First-principles data

Compound & Space group & Case & observed & Functional & Result \\
\hline
Mn & P63/mmc & at 5 GPa & - & optB88-vdW & electronic density of states near the Fermi level (within about 0.2 eV) 1.319 states/eV per atom \\
P1 Se1 U1 & P4/nmm & - & ordered moment 1.35 μB (for U, 4 K, neutron powder diffraction) & AM05+U+SOC & electronic density of states near the Fermi level (within about 0.2 eV) 0.362 states/eV per atom; largest local magnetic moment (spin contribution) 1.490 μB; magnitude of the largest atomic orbital magnetic moment 3.408 μB \\
Ag4 As1 Ba2 Sn3 & P$\bar{4}$m2 & - & - & vdW-DF-cx & electronic density of states near the Fermi level (within about 0.2 eV) 0.451 states/eV per atom \\
Cr1 Nb1 O3 & R$\bar{3}$ & - & - & PBEsol & electronic density of states near the Fermi level (within about 0.2 eV) 0.445 states/eV per atom; spin polarisation of the electronic states near the Fermi level 13.96 %; largest local magnetic moment (spin contribution) 2.475 μB \\
Ti2S3 & R-3 & +3% uniaxial strain along [11-20] & - & WC & electronic density of states near the Fermi level (within about 0.2 eV) 0.665 states/eV per atom \\
Cl6 Cu1 Na2 Sn1 & R3 & - & - & PBEsol & electronic density of states near the Fermi level (within about 0.2 eV) 0.186 states/eV per atom \\
Au1 Ni1 S2 & C2/c & - & - & optPBE-vdW & electronic density of states near the Fermi level (within about 0.2 eV) 0.506 states/eV per atom \\
YScZn6 & P4/mmm & - & - & PBEsol & electronic density of states near the Fermi level (within about 0.2 eV) 0.780 states/eV per atom \\